BLYP gives olivine-type lithium nickel phosphate an average volume per atom of 10 Å3/atom. Measurements on it find a volume of 9.81 Å³/atom (diffraction).
RPBE gives natrotantite (Ta4Na2O11) a cell parameter a of 6.317 Å and a lattice parameter c of 37.172 Å. Experiment gives it a = 6.209, c = 36.619 Å (natrotantite).
vdW-DF-cx gives Bi3O4Cl (C2/c, no. 15) a formation energy per atom of -1.3 eV/atom.
r2SCAN0 predicts that demicheleite-(Cl) (bismuth thiochloride) has a cell parameter a of 7.775 Å, a b lattice parameter of 3.987 Å and a lattice parameter c of 10.478 Å. Experimentally, it has a = 7.75, b = 3.994, c = 9.976 Å (powder X-ray diffraction, on the paper's own axes).
LC-ωPBE predicts that Nb2Cs3AsSe11 (Cc, no. 9) (on the r2SCAN+rVV10 structure) has a calculated minimum direct band gap of 6.63 eV.
r2SCAN0 predicts that rock-salt SrSe (Fm-3m) (on the r2SCAN+rVV10 structure) has a calculated band gap of 4.0 eV. In experiments on SrSe (Fm-3m), the band gap is 3.81 eV (NaCl type, single crystal, 2 K, indirect, X conduction band to Gamma valence band).
r2SCAN predicts that marcasite-type chromium diantimonide has a Cr spin magnetic moment ms of 3.09 μB. Experimentally, CrSb2 (Pnnm) has an ordered moment of 1.94 μB (marcasite, for Cr, neutron diffraction).
HSEsol gives ZrAu2 (I4/mmm) a cell parameter a of 3.537 Å and a lattice parameter c of 8.713 Å. Measurements on ZrAu2 (I4/mmm) find a = 3.53 Å (MoSi2 type).
r2SCAN predicts that LB4 (I41cd, no. 110) has a cell parameter a of 9.439 Å and a lattice parameter c of 10.489 Å. Experimentally, Li2B4O7 (I41cd) has a = 9.47 Å.
SCAN gives dineodymium tritelluride (Pnma, no. 62) a cell parameter a of 12.332 Å, a b lattice parameter of 4.427 Å and a lattice parameter c of 12.024 Å. When Nd2Te3 (Pnma) is measured, a = 12.186, b = 4.387, c = 11.869 Å (153 K, diffraction, on the paper's own axes).
revPBE+D3 predicts that iridium germanide (IrGe) (Pnma, no. 62) has an average volume per atom of 15 Å3/atom. In the lab, it shows a volume of 15.37 Å³/atom (diffraction).
RPBE gives sanbornite (barium disilicate) a total (electronic + ionic) dielectric constant of 10. Experimentally, it has a static permittivity of 6.7 (polycrystal, 92% dense, Hakki-Coleman resonator).
HSE06+D3 gives GaDy4SbS9 (Aea2, no. 41) (remark: 4f levels left out) a calculated minimum direct band gap of 3.14 eV. Experiment gives it a band gap of 2.58 eV (orthorhombic).
PBEsol predicts that w-aluminium nitride has a lattice parameter c of 4.985 Å. In the lab, it shows a = 3.11, c = 4.98 Å (bulk).
HSEsol gives potassium antimonide (KSb) (P21/c, no. 14) a cell parameter a of 7.165 Å, a b lattice parameter of 6.897 Å, a lattice parameter c of 13.336 Å and a lattice parameter β of 115.23 °. In the lab, it shows a = 7.156, b = 6.917, c = 13.355 Å (diffraction, on the paper's own axes).
HSE06 gives chromium germanium carbide MAX phase a formation energy per atom of 0.1 eV/atom.
PBE+D3 predicts that L12 YPd3 (Pm-3m) has a formation energy per atom of -0.9 eV/atom. Measurements on YPd3 (Pm-3m) find a formation enthalpy of -316 kJ/mol, or -0.8188 eV/atom (direct synthesis calorimetry).
revPBE predicts that B2 caesium auride has a calculated minimum direct band gap of 2.13 eV.
B3LYP gives barium titanium germanate (Cmm2, no. 35) a calculated minimum direct band gap of 5.87 eV.
HSE06 predicts that kagome Sn2Fe3 has a formation energy per atom of 0.0 eV/atom.
optB88-vdW gives cubic perovskite potassium trifluorocobaltate(II) a Co spin magnetic moment ms of 2.48 μB. In the lab, it shows an ordered moment of 3.3 μB (perovskite, for Co).
PBEsol with its own U and V predicts that alpha-divanadium pentoxide (Pmmn, no. 59) (on the r2SCAN+rVV10 structure) has a calculated band gap of 3.1 eV. As measured, it has a band gap of 2.2 eV (indirect).
r2SCAN predicts that BGSe (Pc, no. 7) has an average volume per atom of 27 Å3/atom. As measured, BaGa4Se7 (Pc) has a volume of 26.01 Å³/atom (93 K, diffraction).
r2SCAN predicts that potassium copper indium selenide (K2CuIn3Se6) (C2/c, no. 15) has a formation energy per atom of -0.9 eV/atom.
MS2 gives cesium silver fluoride (Cs2AgF4) (Cmce, no. 64) a formation energy per atom of -2.1 eV/atom.
r2SCAN+rVV10, corrected for spin-orbit coupling gives LaSbS2Br2 (P21/c) a calculated minimum direct band gap of 2.43 eV.
HSEsol predicts that calcium tetraborate (P21/c, no. 14) has a formation energy per atom of -2.8 eV/atom. Experimentally, it has a formation enthalpy of -798.3 kcal/mol (298 K, crystalline).
G₀W₀@r2SCAN, plus r2SCAN's shift by spin-orbit coupling predicts that BaLa2In2S7 (Pbam) (on the r2SCAN structure) has a calculated minimum direct band gap of 2.59 eV.
vdW-DF2 gives AlV4S8 (F-43m) a formation energy per atom of -1.1 eV/atom.
rVV10 predicts that AlB2-type TaB2 (P6/mmm) has a longitudinal velocity of sound of 6.80 km/s, a S-wave velocity VS of 3.99 km/s and a TD of 623 K. When it is measured, the Debye temperature is 452 K (calorimetric, low-temperature heat capacity).
vdW-DF-cx gives zinc blende indium monophosphide an average volume per atom of 26 Å3/atom. When it is measured, the volume is 25.41 Å³/atom (diffraction).
vdW-DF2 gives potassium copper niobium sulfide (K2CuNbS4) (Fddd, no. 70) a formation energy per atom of -1.2 eV/atom.